DFT results

We ran optPBE-vdW on trigonal Ta2CN (P3m1) and found that its average volume per atom is 14 Å^3/atom.
In the lab, unstrained ZnSe (P63mc) shows a volume of 22.39 Å³/atom (diffraction). We ran GGA-PBEsol on 2H-zinc selenide (-0.5% uniaxial strain along [11-20]) and found that its average volume per atom is 22 Å^3/atom.
When Mg2YAg (F-43m) is calculated with MS0, the average volume per atom is 22 Å^3/atom.
We ran r²SCAN on tetragonal Hf3MoRu2 (P4/mmm) and found that its average volume per atom is 17 Å^3/atom.
We ran r2SCAN+rVV10 on monoclinic ZrWSe4 (P2/m) and found that its average volume per atom is 23 Å^3/atom.
In experiments on unstrained TiC (Fm-3m), the volume is 10.13 Å³/atom (diffraction). We ran AM05 on cubic titanium carbide (+0.75% uniaxial strain along [001]) and found that its average volume per atom is 10 Å^3/atom.
Experimentally, As (Cmce) has a volume of 22.13 Å³/atom (diffraction). When As (Cmce) is calculated with vdW-DF2, the average volume per atom is 28 Å^3/atom.
When BN (P63/mmc) at ambient pressure is measured, the volume is 9.04 Å³/atom (diffraction). When h-boron nitride (at 4 GPa) is calculated with DFT-LDA, the average volume per atom is 8 Å^3/atom.
In experiments on K2AlF5 (P4/mmm), the volume is 16.45 Å³/atom (diffraction). We ran r²SCAN on K2AlF5 (P4/mmm) and found that its average volume per atom is 16 Å^3/atom.
Experimentally, unstrained AlCu (C2/m) has a volume of 14.03 Å³/atom (diffraction). We ran HSEsol on hexagonal AlCu (P6/mmm) (-1.2% uniaxial strain along [1-100]) and found that its average volume per atom is 15 Å^3/atom.
We ran r²SCAN on Pt5Rh (P4/mmm) and found that its average volume per atom is 15 Å^3/atom.
When RuZn2Pd (Cmmm) is calculated with GGA-PBEsol, the average volume per atom is 13 Å^3/atom.
When tetragonal Si3Ge2Sn (I-4m2) (at 3 GPa) is calculated with GFN1-xTB (tight binding), the average volume per atom is 23 Å^3/atom.
We ran r2SCAN+SOC on tetragonal BiAlO3 (P4mm) (at 5 GPa) and found that its average volume per atom is 11 Å^3/atom.
When tetragonal Nb4Co (I4/m) is calculated with SOGGA11, the average volume per atom is 16 Å^3/atom.
We ran r2SCAN+D3(BJ) on monoclinic vanadium diphosphide (VP2) (C2/m) (+0.8% uniaxial strain along [001]) and found that its average volume per atom is 13 Å^3/atom.
We ran HSE on InAl2N2P (Cm) and found that its average volume per atom is 15 Å^3/atom.
We ran DFT-LDA on HfCuGaAl (Pmmm) and found that its average volume per atom is 15 Å^3/atom.
When tetragonal Na4Be4AsP3 (I4mm) (at 6 GPa) is calculated with SevenNet-l3i5+D3(BJ) (machine-learned potential), the average volume per atom is 14 Å^3/atom.
We ran HSE on rhombohedral Ga3B2NSb4 (R3m) and found that its average volume per atom is 21 Å^3/atom.
In experiments on Li2NiO2 (Immm), the volume is 9.39 Å³/atom (diffraction). We ran r²SCAN on orthorhombic Li2NiO2 and found that its average volume per atom is 9 Å^3/atom.
When hexagonal Zr4InGeN2 (P-6m2) is calculated with PET-OMat-S (machine-learned potential), the average volume per atom is 17 Å^3/atom.
When NbCu5 (F-43m) is calculated with r²SCAN, the average volume per atom is 13 Å^3/atom.
When monoclinic Cd2Zn2SeS3 (C2) is calculated with GGA-PBEsol, the average volume per atom is 23 Å^3/atom.